Task: estimate the r2SCAN+rVV10 result for the Ba<sub>5</sub>Sb<sub>2</sub>O<sub>2</sub>(1 0 0) surface in Ima2.
Answer: ionization energy 2.02 eV

Q: What does PBEsol give for Li<sub>5</sub>Ni<sub>3</sub>N<sub>3</sub> in P-62m?
A: The phonon-limited resistivity at 300 K is 3.3 μΩ cm.

Task: estimate the r2SCAN+rVV10 result for Ge3TeSe2 in P-3m1.
Answer: formation energy -0.16 eV/atom

Q: What does r2SCAN give for Mg3Ag6Zn in P21/m?
A: The volume is 17.3 Å³/atom.

Task: estimate the r2SCAN+rVV10 result for NaNd5Se8 in I-4.
Answer: formation energy -2.15 eV/atom

Task: estimate the r2SCAN with the gap of HSE06, with independent particles result for gallium antimonide.
Answer: film's extinction coefficient k at 193 nm 2.56 and film's refractive index n at 193 nm 0.94

Q: What does strained cells' stresses (r2SCAN+rVV10) give for In<sub>2</sub>SiTe in I-42d?
A: The longitudinal modulus, as AMSET was given it is 78 GPa.

Task: estimate the r2SCAN result for TiO2 in Imma.
Answer: density 4.25 g/cm³ and cohesive energy 6.77 eV/atom
Measurements on TiO2 (phase not stated) find a density of 4.2 g/cm³ (300 K) and a cohesive energy of 435 kcal/mol.

Task: estimate the optB86b-vdW result for Zn<sub>5</sub>Se<sub>4</sub>S in I-4.
Answer: formation energy -0.71 eV/atom

Task: estimate the r2SCAN+DMFT at 600 K with U = 8 eV and with a U on the anions result for Ti<sub>2</sub>VO<sub>4</sub> in Fdd2 (u: 8.0, double counting: following, kelvin: 600, wavelength: 365) (remark: as a metal, which may be false).
Answer: paramagnet's gap in DMFT's optics 0.0 eV, reflectance at 365 nm by DMFT 8 %, absorption coefficient at 365 nm by DMFT 11.8 per μm, weight of the conductivity under 0.5 eV by DMFT, as a share of the bands' 31 %, solar absorptance of a metal's flat surface by DMFT 84 % and daylight transmittance of a metal's 10 nm film by DMFT 84 %

Task: estimate the HSE06+D3 result for Ag<sub>2</sub>CdSiSe<sub>4</sub> in Pmn2<sub>1</sub>.
Answer: calculated least direct gap 1.58 eV, density 5.67 g/cm³ and energy above competing phases 10 meV/atom

Q: What does r2SCAN give for Sr<sub>9</sub>Sn<sub>3</sub>O<sub>2</sub> in P-3m1?
A: The net magnetic moment is 0.00 μB/atom.

Q: What does r2SCAN give for HZO in P2<sub>1</sub>/c?
A: The electronic permittivity by r2SCAN is 4.52.

Q: What does r2SCAN+rVV10, for the best-conducting or the mean polarisation give for La3SiN in Pnma (remark: above a zero of ε1 at 1.11 eV that is too damped to count)?
A: The energy of the lowest plasmon for the best-conducting or the mean polarisation is 11.94 eV.

Q: What does r2SCAN give for FeIr<sub>8</sub> in I4/mmm?
A: The bulk modulus is 343 GPa.

Task: estimate the r2SCAN result for NbMo<sub>2</sub>O<sub>6</sub> in P4<sub>2</sub>/mnm.
Answer: volume 11.5 Å³/atom

Task: estimate the r2SCAN result for Ba<sub>4</sub>P<sub>2</sub>O in P2<sub>1</sub>/c.
Answer: Debye mean of the sound speeds 2.32 km/s, highest sound speed in any direction 4.01 km/s, lowest sound speed in any direction 1.71 km/s, acoustic impedance of a polycrystal 17.8 MRayl and least lattice thermal conductivity at 300 K by Cahill's model 0.43 W/(m K)

Q: What does derived from AMSET without the carriers' screening of phonons (r2SCAN's bands fitted to HSE06's, with spin-orbit coupling), and from the phonons' Boltzmann equation (r2SCAN+rVV10) give for Ag<sub>2</sub>ZnSiS<sub>4</sub> in I-4?
A: The peak figure of merit with electrons at 300 K for the calculated lattice is 0.111.

Q: What does r2SCAN+U give for Ba<sub>2</sub>Sr<sub>6</sub>MnTi<sub>7</sub>O<sub>24</sub> in Cmm2?
A: The density is 5.42 g/cm³ and the energy above competing phases is 14 meV/atom.

Task: estimate the r2SCAN+rVV10 result for La3Sn in Pm-3m.
Answer: volume 31.4 Å³/atom
Experimentally, it has a volume of 33.65 Å³/atom (diffraction).

Q: What does AMSET without the carriers' screening of phonons (r2SCAN's bands fitted to HSE06's, with spin-orbit coupling) give for Ca<sub>2</sub>ZnP<sub>2</sub> in Cmc2<sub>1</sub>?
A: The mobility of electrons at 600 K by AMSET is 37 cm²/(V s), the peak power factor with electrons at 600 K by AMSET is 7.2 μW/(cm K²), the Seebeck coefficient with 10¹⁹ electrons per cm³ at 600 K by AMSET is -291 μV/K, the peak figure of merit with electrons at 600 K for an assumed lattice is 0.33, the mobility of electrons at 600 K by AMSET along the second-best axis is 14 cm²/(V s) and the rate at which polar phonons scatter electrons in the pure crystal at 600 K is 117.0 per ps.

Q: What does r2SCAN+rVV10 give for zinc cyanamide in I-42d?
A: The density is 3.42 g/cm³, the energy above competing phases is -122 meV/atom and the cohesive energy is 4.90 eV/atom.

Task: estimate the a thermal average over PBEsol's bands (fitted to HSE06's) result for HgAs2O6 in P-31m.
Answer: electrons' conductivity mass on HSE06's bands 0.248 mₑ

Task: estimate the r2SCAN result for VAlB in Cmcm.
Answer: highest vibration at Γ, without the longitudinal shift 850 cm⁻¹, lowest optical vibration 244 cm⁻¹ and root-mean-square frequency of the vibrations 425 cm⁻¹